compound & symmetry & theory & K$_{0}$ [GPa] & experiment \\
\hline
YIn(AsO$_{4}$)$_{2}$ & I$\bar{4}$m2 & r²SCAN & 142 & - \\
Na$_{2}$MnO$_{3}$ & C2/m & r2SCAN+U & 114 & - \\
La$_{5}$Si$_{3}$ & I4/mcm & r²SCAN & 54 & - \\
BiScSe$_{3}$ & Pnma & r2SCAN+rVV10 & 40 & - \\
BaCaPb & Pnma & r2SCAN+rVV10 & 29 & - \\
Ba$_{2}$CdAs$_{2}$ & Cmc2$_{1}$ & r2SCAN+rVV10 & 40 & - \\
AgCuAl$_{2}$Te$_{4}$ & I$\bar{4}$ & r2SCAN+rVV10 & 54 & - \\
Sr$_{2}$CeO$_{4}$ & Pbam & r²SCAN & 103 & - \\
GeSiSe$_{3}$ & C2/m & r2SCAN+D4 & 24 & - \\
AgMn$_{6}$As$_{7}$O$_{24}$ & P2$_{1}$/m & r2SCAN+U & 81 & - \\
pyrochlore Ca$_{2}$Sb$_{2}$O$_{7}$ & - & r²SCAN & 164 & Ca2Sb2O7 (Imma): bulk modulus = 154.6 GPa (295 K, high-pressure X-ray diffraction to 9.23 GPa) \\
LiBeP & P4/nmm & r²SCAN & 64 & - \\